DFT results

NaOsO3 [Pnma] was studied in SCAN (remark: in its own antiferromagnetic order), where its net spin moment equals 0.00 μB/atom.
Within r2SCAN+D3, La4FeSb2S10 [Pbcm, orthorhombic] (remark: in its own antiferromagnetic order) is found to have a net spin moment of 0.00 μB/atom.
As measured, Ni2MnSn (Fm-3m) has a saturation moment per atom of 1.012 μB (saturation magnetisation). Heusler Ni2MnSn [Fm-3m] was studied in GGA-PBE, where its net spin moment equals 1.02 μB/atom.
Within AM05, Fe7C3 [Pnma] is found to have a net spin moment of 1.09 μB/atom.
Within r2SCAN+D4, BaYb2CuO5 [Pnma, orthorhombic] is found to have a net spin moment of 0.11 μB/atom.
Within B3LYP, CeRhAs [Pnma] is found to have a net spin moment of 0.02 μB/atom.
Within r2SCANh, spinel magnesium chromite (remark: in its own antiferromagnetic order) is found to have a net spin moment of 0.00 μB/atom.
In experiments on CoFe2O4 (spinel, Fd-3m), the saturation moment per atom is 0.529 μB. Within revPBE+D3, inverse spinel cobalt ferrite [Imma, orthorhombic] (remark: D3 may have made this false) is found to have a net spin moment of 0.43 μB/atom.
Experimentally, Tb3Fe5O12 (Ia-3d) has a saturation moment per atom of 0.91 μB (garnet). terbium iron garnet (Tb3Fe5O12) was studied in r2SCAN0 (remark: 4f moments left out), where its net spin moment equals 0.25 μB/atom.
Within B3LYP, tetragonal titanium beryllide is found to have a net spin moment of 0.00 μB/atom.
Within r2SCAN+D4, rock-salt VO [Fm-3m] (remark: in its own antiferromagnetic order) is found to have a net spin moment of 0.00 μB/atom.
Within HSE, YbAgGe [P-62m, hexagonal] is found to have a net spin moment of 0.00 μB/atom.
Within r2SCAN+rVV10, Cs [Im-3m] is found to have a net spin moment of 0.00 μB/atom.
Heusler Ru2MnGa [Fm-3m] was studied in LAK (remark: in its own antiferromagnetic order), where its net spin moment equals 0.00 μB/atom.
beta-Ti3Au [Pm-3n] was studied in r2SCANh, where its net spin moment equals 0.03 μB/atom.
Within r2SCAN+D4, CdCl2-type NiI2 [R-3m] (remark: in its own antiferromagnetic order) is found to have a net spin moment of 0.00 μB/atom.